1. CaCu2SiS4 in I-42m, on the lattice of SrCu2SiS4: PBEsol εs 14.1
2. K₂RbH₃ in Immm, orthorhombic: r2SCAN+D4 volume per atom 24.7 Å³/atom
3. Hg₅SSe₃Te in R3m, rhombohedral: PET-MAD-S 1.6 (machine-learned potential) elastic stiffness coefficient c44 11.06 GPa, Poisson's ratio νH in the Hill approximation 0.368, longitudinal sound velocity vl (polycrystalline) 2.847 km s⁻¹, S-wave velocity of the polycrystalline material 1.303 km s⁻¹, θD from the mean sound velocity 140.5 K
4. AgLi₃Ba₄As₄ in Imm2, orthorhombic: PBEsol reciprocal of the direction-averaged inverse hole effective mass 0.244 m_e, Hill shear modulus 29.95 GPa, E_VRH 72.62 GPa, Poisson's ratio νH in the Hill approximation 0.212, longitudinal sound velocity vl (polycrystalline) 3.998 km s⁻¹
5. rhombohedral double perovskite TaBiBa₂O₆: SG4 theoretical energy band gap 2.50 eV [expt.: TaBiBa2O6 (R-3): band gap 3.2 eV (film, 40 nm, optical absorption)]
6. AlScCu₂S₃Se in P1, triclinic: r2SCAN theoretical Eg^dir 1.865 eV
7. Al₂CO in R3̄m, rhombohedral, (112̄0) biaxial strain, ε = +1%: PBEsol (remark: without LO-TO splitting) top zone-centre optical mode 741 cm⁻¹
8. Rh₄V₃Ta in I4/mmm, tetragonal: HSE06 theoretical energy band gap 0.00 eV
9. GdTeSe₂O in P4/nmm, tetragonal, shear strain of +3.6% between the [100] and [001] directions: PBEsol DOS near EF (about ±0.2 eV) 0.141 states/eV per atom, spin polarization around the Fermi energy 0.47 %, largest single-site spin moment (m_max) 6.854 μB, energy difference ΔE with respect to the unstrained lattice 1.548 meV atom⁻¹, shear component of the stress tensor 0.643 GPa
10. Sc3Pt2Au in P4/mmm: revTPSS DOS near EF (about ±0.2 eV) 0.628 states/eV per atom
11. FeIr2Rh in I-4m2: r2SCAN volume per atom 13.7 Å³/atom
12. W₂Mo in Cmme, orthorhombic: PBEsol EPC constant λ 0.329, mean free path le of conduction electrons at 300 K 14.34 nm
13. Ru₂MoNb₃ in Cmmm, orthorhombic: PBEsol bulk modulus K 250 GPa
14. CoRh₂Mo₃ in P6̄m2, hexagonal: HSE06 (remark: doubtful) E_f 0.10 eV atom⁻¹
15. PbSbTe3 in P21/m: r2SCAN+rVV10 DOS near EF (about ±0.2 eV) 0.539 states/eV per atom
16. Sr₂GeN₂F₂ in P3̄m1, trigonal: r2SCAN+D3(BJ) E_f -1.99 eV atom⁻¹
17. ZnHg₂MgTe₄ in Pmm2, orthorhombic: r2SCAN reciprocal of the direction-averaged inverse hole effective mass 0.160 m_e
18. CdCu2O3 in Pmmn: LDA volume per atom 11.5 Å³/atom
19. MgCd4SSe4 in R3m, on the lattice of MgZn4SSe4: PBEsol (remark: without LO-TO splitting) top zone-centre optical mode 381 cm⁻¹
20. AlAsGeSe in P3m1, on the lattice of AlAsSiSe: MACE-MPA-0+D3(BJ) (machine-learned potential) (remark: without LO-TO splitting) top zone-centre optical mode 390 cm⁻¹
21. ZnCdSe₂ in P4̄m2, tetragonal, (001) biaxial strain, ε = -1%: r2SCAN volume per atom 25.5 Å³/atom
22. ZnCuNiLa in R3m, rhombohedral, constrained to the YNiCuZn lattice: BEEF-vdW theoretical energy band gap 0.00 eV
23. InCa₃O in Pm3̄m, cubic: r2SCAN volume per atom 22.9 Å³/atom
24. CuCa₃Sr in Pm3̄m, cubic: r2SCAN EPC constant λ 0.184, mean free path le of conduction electrons at 300 K 12.67 nm